Simulation summary

When Zr3SSe5 (No. 156) is calculated with r2SCAN+D3(BJ), the volume per atom is 25.1 Å³ per atom.

We ran LDA on Ti2C (No. 63) and found that its volume per atom is 12.5 Å³ per atom.

We ran r2SCAN+rVV10 on PbO (No. 62) (at 2 GPa) and found that its volume per atom is 17.7 Å³ per atom. As measured, PbO (P4/nmm) at ambient pressure has a volume of 19.64 Å³/atom (2 K, diffraction).

We ran LDA on HgAl2 (Fm-3m) and found that its volume per atom is 19.9 Å³ per atom.

We ran r2SCAN+D3(BJ) on PbCa2 (No. 225) and found that its volume per atom is 35.7 Å³ per atom.

We ran MACE-MPA-0 (machine-learned potential) on PdTlCsS2 (No. 8) and found that its volume per atom is 29.8 Å³ per atom.

We ran AM05 on TiVWC3 (No. 174) and found that its volume per atom is 9.9 Å³ per atom.

When ScAs3Se2Te4 (No. 160) is calculated with rVV10, the volume per atom is 27.8 Å³ per atom.

We ran HSE on MnWB4 (Immm) and found that its volume per atom is 8.7 Å³ per atom.

We ran r²SCAN on CoInCu2Se4 (No. 121) and found that its volume per atom is 22.4 Å³ per atom.

When AgGe (No. 63) is calculated with PET-OMAD-S (machine-learned potential), the volume per atom is 17.6 Å³ per atom.

When CuAgSb (No. 216) (-1.5% (001) biaxial strain) is calculated with PET-OMAD-S (machine-learned potential), the volume per atom is 18.7 Å³ per atom.

When Al2Ga2AsN3 (No. 156) is calculated with PET-OMat-S (machine-learned potential), the volume per atom is 14.7 Å³ per atom.

When TiIrAl (P-62m) is calculated with MACE-MPA-0 (machine-learned potential), the volume per atom is 15.3 Å³ per atom.

When Mo2SrSi2C (No. 123) is calculated with HSE, the volume per atom is 16.3 Å³ per atom.

When AlS (No. 42) is calculated with LDA, the volume per atom is 20.9 Å³ per atom.